r2SCAN gives tantalum metal [Pm-3n] a lattice parameter a of 5.288 angstrom, a D_calc of 16.25 g/cc and a ⟨dNN⟩ of 2.722 angstrom. When it is measured, a = 5.281 Å (A15 (beta-W type), 85 K, powder X-ray diffraction). When Ta (Im-3m) is measured, the density is 16.654 g/cm³ (given as specific gravity).

vdW-DF-C09 gives ordered CdPbS0.5Se1.5 [P3m1] an atomic volume of 32 Å³/atom.

PBEsol predicts that Mg2Sc2Co [I4/mmm] (at 4 GPa) has an atomic volume of 18 Å³/atom.

revM11 predicts that CaRhO6Br [P312] has a theoretical direct band gap of 7.736 eV.

LDA predicts that α-silver gallium oxide (+1.6% strain along the [0001] axis, no transverse cell relaxation) has an average electron effective mass of 0.34 m₀.

HSE06 gives Nb3Al2Mo4 [P-3m1] (-1.5% [1-100] uniaxial strain) a theoretical band gap of 0.0 eV.

BEEF-vdW gives CaScSeS [R3m] a formation energy of -1.9 eV per atom.

PBEsol gives Hf5Ti3Cr6 [Pm] an atomic volume of 16 Å³/atom.

M06-2X gives BaAgBi [P6_3/mmc] (remark: doubtful) a theoretical band gap of 2.3 eV.

PET-OMat-S (machine-learned potential) predicts that Mn2MoN [R3m] (remark: without LO-TO splitting) has a top zone-centre optical mode of 488 cm^-1.

LDA predicts that ordered CuAl0.5Ga0.5O2 [P-6m2] has a theoretical band gap of 1.5 eV. Measurements on CuAl0.5Ga0.5O2 (alloy, R-3m) find a band gap of 2.84 eV (optical absorption).

vdW-DF-C09 predicts that BaRh3Zn2 [P6/mmm] (remark: doubtful: the average over energy may be far from the value at the Fermi level itself, and can even change the other way) has a mean density of states in a window of roughly ±0.2 eV centred on EF of 1.156 states/eV per atom.

r2SCAN gives PbMg2Cl6 [P-31m] an E_onset (α = 10 μm⁻¹) of 4.818 eV, a reflectance at 589 nm of 10.02 %, an index of refraction at 589 nm of 1.926, an optical extinction coefficient at a wavelength of 589 nm of 0.000, an index of refraction at 193 nm of 1.722 and an optical extinction coefficient at a wavelength of 193 nm of 1.315.

PBEsol predicts that UIr3B2 [P6/mmm] has a mean density of states in a window of roughly ±0.2 eV centred on EF of 1.153 states/eV per atom, a spin polarisation in the vicinity of the Fermi level of 74.86 % and a max. atomic spin moment ms of 1.821 μB.

PBEsol+SOC gives Hf3Ta2CrN6 [P3m1] a net magnetic moment μ of 0.2 μB per atom.

r2SCAN gives Y2Mn2Ga2B [C2/m] (-1% biaxial strain in the (100) plane) a maximum first-shell Ga–neighbour separation r_max of 2.595 angstrom and an out-of-plane strain ε⊥ for the (100) orientation of 0.703 %.

PBEsol+SOC gives Co5Al4Si [P4/mmm] a theoretical band gap of 0.0 eV.

PBEsol predicts that Co5Pd3 [Pmm2] has an atomic volume of 12 Å³/atom.

PBEsol gives Ag3In2 [P-3m1] a bulk modulus B of 81 GPa.

OFR2 predicts that Au6Cd [R-3] (remark: doubtful: it includes the strain energy of another functional's geometry) has a formation energy of 0.0 eV per atom.

r2SCAN predicts that MgCdGe [F-43m] (+2.25% uniaxial strain along [111]) has an energy relative to the unstrained structure of 3.185 meV per atom and a uniaxial stress (tension positive) of 2.062 GPa.

PBEsol predicts that ordered Ca0.5Ba0.5InCl3 [R3] has an average electron effective mass of 0.95 m₀.

HSE06+D3(BJ) gives indium monosulfide [P6_3/mmc] an average electron effective mass of 0.18 m₀. In the lab, InS (orthorhombic, Pnnm) shows an electron mass of 0.4 m_e.

HSE06 gives orthorhombic lead monoxide (+2% strain along the [010] axis, no transverse cell relaxation) a theoretical direct band gap of 3.291 eV and an optical transition energy (median) of 6.206 eV. In experiments on unstrained PbO (P4/nmm), the smallest direct gap is 2.84 eV (300 K, optical absorption).